DFT results

Calculations on monoclinic Br6HfIn2 in C2/m with GAM (remark: doubtful) yield a mean electron mass of 1.69 m_e.

Calculations on tetragonal AgPd2Sc in P4/mmm with r²SCAN+D3(BJ)-ATM+SOC yield an energy of formation of -0.71 eV/atom.

With PET-OMAD-S (machine-learned potential), we obtain for rhombohedral Ba2STe in R-3m a mean lattice thermal conductivity at 300 K of 2.647 W/(m K), a lattice thermal conductivity across the c axis at 300 K of 2.356 W/(m K), a lattice thermal conductivity along the c axis at 300 K of 3.231 W/(m K) and a mean lattice thermal conductivity at 300 K with a single isotope of each element of 2.668 W/(m K).

With DFT-PBEsol, we obtain for orthorhombic Cu2Ni in Cmcm (on the lattice of Cu2Al) an electron-phonon coupling constant λ of 0.081 and an electrons' mean free path at 300 K of 29.26 nm.

Calculations on rhombohedral Ag2SrZn in R3m with DFT (r2SCAN) yield a phonon-limited resistivity at 300 K of 15.3 μΩ cm.

Calculations on Zr4Sn2CN in P-3m1 with PET-OMat-S (machine-learned potential) yield a lowest optical phonon at the zone centre (negative if imaginary) of 66.26 cm⁻¹.

Calculations on La6MoS12 in R-3 with DFT (r2SCAN) yield a volume of 26.6 Å³/atom.

Calculations on monoclinic BaCa3CdTe5 in Cm with DFT-PBEsol yield an energy of formation of -1.36 eV/atom.

When MgO2Zn (alloy, P63mc) is measured, the band gap is 4.5 eV (film). Calculations on hexagonal MgO2Zn in P-6m2 with HSE06@PBE yield a calculated smallest direct gap of 3.845 eV.

Calculations on CsNa2Bi in Fm-3m with hybrid DFT (HSE06) yield a density of 4.652 g/cm³, a mean distance to the nearest neighbour of 3.556 Å, a lattice constant a of 8.212 Å and a mean distance from the Bi site to its 8 nearest neighbours of 3.556 Å.

With TPSS, we obtain for cubic AlCo2Si in Fm-3m (+1.6% biaxial strain in the (110) plane) a net moment of 0.29 μB/atom.

With SevenNet-l3i5 (machine-learned potential), we obtain for orthorhombic AlAs2Ga2N in Imm2 (+0.75% uniaxial strain along [100]) a volume of 18.6 Å³/atom.

Calculations on Sr2CdSe2F2 in P-4m2 with mTASK yield a mean electron mass of 0.42 m_e.

Calculations on rhombohedral MgO3Sn in R32 with DFT (r2SCAN) (remark: without LO-TO splitting) yield a top optical phonon of 666 cm-1.

With DFT (LDA), we obtain for TaVSi2 in P2/m (remark: doubtful: it includes the strain energy of another functional's geometry) an energy of formation of -0.32 eV/atom.

With DFT-PBEsol, we obtain for rhombohedral O2SrZn in R-3m (-2% biaxial strain in the (10-10) plane) a lowest optical phonon at the zone centre (negative if imaginary) of 117.7 cm⁻¹, a mean electronic relative permittivity of 3.468 and a long-wavelength refractive index (mean over directions) of 1.862.

Calculations on cubic Ag3NaSe4Zr in P-43m with PET-OMAD-S (machine-learned potential) yield an energy of formation of -0.67 eV/atom.

With SOGGA11, we obtain for CsRbOsO2F4 in Cm (+3% biaxial strain in the (001) plane) a volume of 25.3 Å³/atom.

With DFT-PBEsol, we obtain for rhombohedral Co4P4SSe3 in R3 (remark: doubtful) a static permittivity of 29.9.

Calculations on rhombohedral Co4Ga3Mn in R-3m (-1.2% biaxial strain in the (0001) plane) with DFT (r2SCAN) (remark: without LO-TO splitting) yield a top optical phonon of 291 cm-1.

With DFT-PBEsol, we obtain for tetragonal AlGaSe5 in I-4 (at 0.5 GPa) a static permittivity of 20.7.

Calculations on cubic BC4CuN4 in P-43m (-4.5% uniaxial strain along [001]) with MACE-MPA-0 (machine-learned potential) yield an energy relative to the unstrained cell of 0.733 meV/atom and a uniaxial stress, positive in tension of -0.308 GPa.

Calculations on orthorhombic HfIn3Ti6V2 in Cmmm with DFT-PBEsol yield a volume of 17.4 Å³/atom.

Calculations on tetragonal Pd2Ta3 in I4/mmm (-2% biaxial strain in the (001) plane) with r²SCAN-L (remark: doubtful) yield an energy relative to the unstrained cell of 10.94 meV/atom.